Net moment: calculated and measured

### full-Heusler Co2TiSi
| source | value | notes |
|---|---|---|
| GGA-PBE | 0.5 μB/atom | calculated |
| r²SCAN+SOC | 0.5 μB/atom | calculated |
| DFT-LDA | 0.383 μB/atom | calculated |
| r²SCAN | 0.5 μB/atom | calculated |
| PBE0 | 0.5 μB/atom | calculated |
| GGA-PBEsol | 0.491 μB/atom | calculated |
| HSE | 0.5 μB/atom | calculated |
| vdW-DF3-opt2 | 0.495 μB/atom | calculated |
| lab | 0.49 μB | saturation moment per atom, L2_1 |
| lab | 0.4725 μB | saturation moment per atom, polycrystal, 2 K, SQUID-VSM saturation magnetization |

### filled skutterudite LaFe4As12 (Im-3)
| source | value | notes |
|---|---|---|
| GGA-PBE | 0.032 μB/atom | calculated |
| optB86b-vdW | 0.049 μB/atom | calculated |
| r²SCAN | 0.056 μB/atom | calculated |
| lab | 0.00353 μB | saturation moment per atom, filled skutterudite |
| lab | 0.0071 μB | saturation moment per atom, filled skutterudite, polycrystal |

### Sr3CuIrO6 (C2/c)
| source | value | notes |
|---|---|---|
| r²SCAN | 0 μB/atom | calculated |
| lab | 0.05455 μB | saturation moment per atom, chain structure of alternating CuO4 plaquettes and IrO6 octahedra, magnetization |

### CrB-type MnB
| source | value | notes |
|---|---|---|
| r²SCAN | 1.045 μB/atom | calculated |
| GGA-PBE | 0.87 μB/atom | calculated |
| vdW-DF-cx | 0.841 μB/atom | calculated |
| GGA-PBEsol | 0.815 μB/atom | calculated |
| HSE | 1.319 μB/atom | calculated |
| r²SCAN+rVV10 | 1.035 μB/atom | calculated |
| DFT-LDA | 0.81 μB/atom | calculated |
| HISS | 1.351 μB/atom | calculated |
| lab | 0.77 μB | saturation moment per atom, 10 K, vibrating-sample magnetometry |